{"formula": "ThGa2 intermetallic", "sg": "I41/amd, #141", "xc": "DFT (PBE)", "ΔEf [eV per atom]": -0.64, "experimental value": "formation enthalpy -0.5711 eV/atom (298.15 K, high-temperature gallium solution calorimetry)"}
{"formula": "C15 Laves phase BaPd2", "sg": "Fd-3m, #227", "xc": "DFT (PBE)", "ΔEf [eV per atom]": -0.61}
{"formula": "lead thorium fluoride PbThF6", "sg": "P-6m2, #187", "xc": "r2SCAN+rVV10", "ΔEf [eV per atom]": -3.73}
{"formula": "iridium silicide Ir2Si", "sg": "Pnma, #62", "xc": "r2SCAN meta-GGA", "ΔEf [eV per atom]": -0.49}
{"formula": "TlVO2(TeO3)", "sg": "Pna21", "xc": "r2SCAN meta-GGA", "ΔEf [eV per atom]": -1.72}
{"formula": "NaNi2Si2", "sg": "I4/mmm", "xc": "r2SCAN meta-GGA", "ΔEf [eV per atom]": -0.30}
{"formula": "BaPoO3", "sg": "P21/m, #11", "xc": "r2SCAN meta-GGA", "ΔEf [eV per atom]": -1.93}
{"formula": "holmium rhodium silicide HoRhSi3", "sg": "I4mm, #107", "xc": "r2SCAN meta-GGA", "ΔEf [eV per atom]": -0.79}
{"formula": "Na2Eu3 intermetallic", "sg": "C2/m, #12", "xc": "r2SCAN+rVV10", "ΔEf [eV per atom]": 0.04}
{"formula": "benitoite-type BaTiSi3O9", "xc": "r2SCAN meta-GGA", "ΔEf [eV per atom]": -3.20}
{"formula": "SrYGa2 intermetallic", "sg": "Pmmn, #59", "xc": "DFT (PBE)", "ΔEf [eV per atom]": -0.51}
{"formula": "LaCuPb intermetallic", "sg": "P63/mmc, #194", "xc": "r2SCAN meta-GGA", "ΔEf [eV per atom]": -0.53}
{"formula": "barium mercury oxide BaHgO2", "sg": "R-3m, #166", "xc": "r2SCAN+rVV10", "ΔEf [eV per atom]": -1.79}
{"formula": "Rb2Pt3Tl5 intermetallic", "sg": "P6/mmm, #191", "xc": "r2SCAN meta-GGA", "ΔEf [eV per atom]": -0.21}
{"formula": "CaY2CF4", "sg": "R-3m, #166", "xc": "HSE06 hybrid DFT", "ΔEf [eV per atom]": -3.13}
{"formula": "defect chalcopyrite magnesium gallium selenide", "xc": "HSE06+D3", "ΔEf [eV per atom]": -0.92}
{"formula": "ScNi2Al intermetallic", "sg": "Fm-3m, #225", "xc": "r2SCAN meta-GGA", "ΔEf [eV per atom]": -0.62}
{"formula": "potassium neodymium telluride KNdTe4", "sg": "P4/nbm, #125", "xc": "r2SCAN+rVV10", "ΔEf [eV per atom]": -1.14}
{"formula": "tetragonal Ruddlesden-Popper Sr3Hf2O7", "sg": "I4/mmm", "xc": "r2SCAN meta-GGA", "ΔEf [eV per atom]": -3.51}
{"formula": "magnesium zinc chloride Mg2ZnCl6", "sg": "Cm, #8", "xc": "r2SCAN meta-GGA", "ΔEf [eV per atom]": -1.85}
{"formula": "calcium tin sulfide Ca3Sn4S7", "sg": "Imm2, #44", "xc": "r2SCAN+rVV10", "ΔEf [eV per atom]": -1.33}
{"formula": "caesium sulphide (Cs2S)", "sg": "P-3m1, #164", "xc": "r2SCAN+rVV10", "ΔEf [eV per atom]": -1.15, "experimental value": "Cs2S (Pnma): formation enthalpy -1.17 eV/atom (298 K)"}
{"formula": "α-BiBO", "xc": "r2SCAN meta-GGA", "ΔEf [eV per atom]": -2.29}
{"formula": "zirconium telluride Zr11Te8", "sg": "P2/m, #10", "xc": "r2SCAN+rVV10", "ΔEf [eV per atom]": -0.91}
{"formula": "barium cadmium fluoride Ba2CdF6", "sg": "Immm, #71", "xc": "r2SCAN meta-GGA", "ΔEf [eV per atom]": -3.57}
{"formula": "palladium gold telluride PdAuTe2", "sg": "P4/mmm, #123", "xc": "r2SCAN+rVV10", "ΔEf [eV per atom]": -0.04}
{"formula": "NaAlGe3O8", "sg": "Cm", "xc": "r2SCAN meta-GGA", "ΔEf [eV per atom]": -2.14}
{"formula": "TiNF", "sg": "Pmmn", "xc": "r2SCAN+D4", "ΔEf [eV per atom]": -2.52}
{"formula": "ThO", "sg": "P4/nmm", "xc": "r2SCAN+rVV10", "ΔEf [eV per atom]": -2.83}
{"formula": "CuGa intermetallic", "sg": "C2/m, #12", "xc": "r2SCAN meta-GGA", "ΔEf [eV per atom]": -0.12}
{"formula": "potassium magnesium chloride (KMgCl3)", "sg": "Pnma, #62", "xc": "r2SCAN+rVV10", "ΔEf [eV per atom]": -2.28}
{"formula": "ZrIr2 intermetallic", "sg": "Pnma, #62", "xc": "r2SCAN meta-GGA", "ΔEf [eV per atom]": -0.79}